{"compound": "CaPt2O4", "space_group": "P42/mmc", "method": "r2SCAN", "Ca-site Vzz [×10²¹ V/m²]": -0.89, "asymmetry parameter of the electric field gradient at Ca": 0.86, "absolute value of the nuclear quadrupole coupling constant of calcium [MHz]": 0.877, "Ca NQR frequency ν_NQR (highest line) [MHz]": 0.173, "O-site Vzz [×10²¹ V/m²]": 10.0, "asymmetry parameter of the electric field gradient at O": 0.81}
{"compound": "NaMg2RuH7", "space_group": "P63/mmc", "method": "HSE06", "calculated VBM–CBM gap [eV]": 4.53}
{"compound": "In6SnI8", "space_group": "R-3", "method": "r2SCAN+rVV10", "calculated minimum vertical band gap in the presence of SOC [eV]": 2.03}
{"compound": "CdBO2(OH)", "space_group": "P21/c", "method": "r2SCAN shifted to the HSE06 gap", "refractive index at 589 nm in a direction 33° from the a axis": 1.69, "refractive index (589 nm, 54° from c)": 1.77, "refractive index nb at 589 nm": 1.78}
{"compound": "strontium tantalum oxynitride", "space_group": "Cc", "method": "HSE06", "calculated VBM–CBM gap [eV]": 2.33, "expt.": "SrTaO2N (tetragonal perovskite, I4/mcm): band gap 2.1 eV (powder, diffuse reflectance)"}
{"compound": "Fr2NbOCl5", "space_group": "I4mm", "method": "r2SCAN with spin–orbit coupling", "VB spin splitting [meV]": 0.00, "conduction-electron spin splitting [meV]": 0.00}
{"compound": "Sr2Ga7Sn", "space_group": "P-4m2", "method": "r2SCAN", "ε2^inter(3 eV)": 20, "ε2^inter(5 eV)": 4.8}
{"compound": "Zn3Ta14S24", "space_group": "P1", "method": "r2SCAN", "G-modulus [GPa]": 58.1, "modulus of elasticity [GPa]": 147, "Poisson's ratio (μ)": 0.26, "crystallographic density Dx [g/cm3]": 7.79, "K [GPa]": 103, "universal anisotropy index A^U": 0.67}
{"compound": "C8H16N2O2", "space_group": "P21/c", "method": "HSE06", "calculated VBM–CBM gap [eV]": 5.53}
{"compound": "Zr4Co7Ge6", "space_group": "Im-3m", "method": "r2SCAN", "ε2^inter(0.5 eV)": 26, "ε2^inter(0.75 eV)": 28, "ε2^inter(1 eV)": 31, "ε2^inter(1.25 eV)": 29, "ε2^inter(1.5 eV)": 29, "ε2^inter(2 eV)": 26}
{"compound": "La6Ge2AsSe3", "space_group": "C2/m", "method": "r2SCAN+rVV10", "average Bader volume of La [Å³]": 23.6, "average Bader volume of Ge [Å³]": 36.2, "average Bader volume of As [Å³]": 35.3, "average Bader volume of Se [Å³]": 34.7}
{"compound": "C12H17NO3", "space_group": "P-1", "method": "r2SCAN+rVV10", "number of electrons in occupied 2p states per C atom": 2.8, "mean energy of the filled carbon 2p states measured from the valence band edge [eV]": -4.87, "number of electrons in occupied 1s states per H atom": 0.7, "mean energy of the filled hydrogen 1s states measured from the valence band edge [eV]": -5.25, "number of electrons in occupied 2p states per O atom": 4.5, "mean energy of the filled oxygen 2p states measured from the valence band edge [eV]": -4.50}